First-principles data

ZrHgTe2 in R-3m / PBEsol (remark: without LO-TO splitting) / top zone-centre optical mode: 228 cm⁻¹
TiV4W in F-43m / r2SCAN / atomic volume: 14.3 Å3/atom
IrCo7 in Fm-3m / PET-OMat-S (machine-learned potential) / Hill-averaged shear modulus G_H: 95.71 GPa / Young's modulus (Voigt–Reuss–Hill average): 241.5 GPa / c11: 241.5 GPa / c12: 132.8 GPa / c44: 139.7 GPa / ν_VRH: 0.262
Sc2InAlGa2N6 in Pm / SOGGA / calculated electronic band gap: 1.14 eV
RbLiPtF6 in P312 / SOGGA (remark: doubtful) / directionally averaged hole effective mass (harmonic mean): 6.506 m₀
CsMgSbCl6 in P312 / r2SCAN (remark: without LO-TO splitting) / top zone-centre optical mode: 294 cm⁻¹
gamma-gallium selenide, [11-20] axis strained uniaxially by +0.8% / r2SCAN+D3(BJ) / E(ε) − E(0): 0.458 meV atom⁻¹ / uniaxial stress (tension positive): 0.739 GPa
Ca2BiSb2 in Immm / HSE06 (remark: without LO-TO splitting) / top zone-centre optical mode: 183 cm⁻¹
Zr3Te in Pm-3m / HISS (remark: doubtful) / mean Fermi velocity ⟨v_F⟩: 3.862 10⁵ m/s
CrFeCoPb in F-43m / PBEsol / bulk modulus B: 179 GPa
CsRbCdMg2O4 in Cm / r2SCAN / atomic volume: 17.0 Å3/atom
Hf2NbN2 in R-3m / PBEsol / N(E) within ~0.2 eV of E_F: 0.410 states/eV per atom / isotropically averaged Drude plasma energy: 4.838 eV / free-carrier plasma energy in the ab plane: 4.005 eV / Drude ħω_p (c-axis component): 6.175 eV / orientationally averaged ρλ figure of merit: 11.67 10⁻¹⁶ Ω m² / in-plane ρλ product: 16.37 10⁻¹⁶ Ω m²
Y4Zr2CN5 in C2/m / PET-OMat-S (machine-learned potential) / Hill-averaged shear modulus G_H: 124.7 GPa / Young's modulus (Voigt–Reuss–Hill average): 300.7 GPa / highest Γ-point phonon frequency of the simulation cell: 566.8 cm⁻¹ / alloy formation enthalpy from the P-3m1 parent compounds Y2ZrN3 and Y2ZrC3: 9.393 meV atom⁻¹ / ν_VRH: 0.205 / polycrystalline longitudinal elastic wave velocity v_l: 7.404 km s⁻¹
ScBi3Se4Te2 in Cm / r2SCAN+D3(BJ) / mass per unit volume: 6.878 g/cm³ / average nearest-neighbor distance ⟨d_NN⟩: 2.827 Å / lattice constant a: 20.01 Å / cell length b: 4.128 Å / c lattice constant: 7.312 Å / conventional-cell β: 96.28 deg
TiTa2Mo6 in P-31m / MS1 / N(E) within ~0.2 eV of E_F: 0.636 states/eV per atom
TlKHgTe in F-43m / PBEsol (remark: doubtful) / average ε_∞: 13.21 / zero-frequency electronic refractive index (directional average): 3.635
ordered Mg0.5Zn0.5S in R3m / PBEsol+D3(BJ) / calculated smallest direct gap: 2.329 eV
HfZr2 in P6/mmm / SevenNet-0 (machine-learned potential) / atomic volume: 22.8 Å3/atom
D022 VPt3 in I4/mmm, +1% biaxial strain in the (100) plane / MEAM (force field) / lowest zone-center optical phonon frequency (negative if imaginary): 122.6 cm⁻¹
Sc2RuNi in P4/mmm / AM05 / atomic volume: 15.6 Å3/atom
Mg2CaBN3 in P6_3/mmc, biaxially strained by -1% in the (0001) plane / MACE-MPA-0 (machine-learned potential) / atomic volume: 14.2 Å3/atom
Zn2OSe in P3m1, at 1 GPa / r2SCANh / atomic volume: 16.7 Å3/atom
Cs2PdS2 in Immm / RS-DDH+SOC / calculated electronic band gap: 2.52 eV
MoRu4Co in R3, biaxially strained by -0.8% in the (0001) plane / HSE06 / N(E) within ~0.2 eV of E_F: 0.818 states/eV per atom / E(ε) − E(0): 2.705 meV atom⁻¹ / ⟨σ_∥⟩ (tension positive): -4.609 GPa
K2LaYO4 in P2/m / r2SCAN / lattice constant a: 6.224 Å / cell length b: 3.583 Å / c lattice constant: 6.545 Å / mass per unit volume: 4.439 g/cm³ / average nearest-neighbor distance ⟨d_NN⟩: 2.461 Å / conventional-cell β: 108.5 deg
AgMg2GaS4 in I-42m / r2SCAN / average ε_∞: 4.767 / zero-frequency electronic refractive index (directional average): 2.183 / double refraction (n_e − n_o): -0.063
Zr2AuAg in P4mm / SevenNet-0 (machine-learned potential) / lowest zone-center optical phonon frequency (negative if imaginary): 84.57 cm⁻¹
NbZrW in Imma / HSE06 / bulk modulus B: 174 GPa
FeSc3N in Pm-3m / r2SCAN / E_f: -0.79 eV atom⁻¹
CoPd5 in P-62m, +1.5% biaxial strain in the (10-10) plane / LDA / magnetization M: 0.64 μB/atom
LaNbO4 in I41/a / r2SCAN (remark: without LO-TO splitting) / top zone-centre optical mode: 807 cm⁻¹; vs expt.: LaNbO4 (monoclinic fergusonite, C2/c): highest zone-centre phonon 803.4 cm⁻¹ (powder, 300 K, Raman spectroscopy)
TiW4 in R-3m / HSE06 / lowest zone-center optical phonon frequency (negative if imaginary): 162.9 cm⁻¹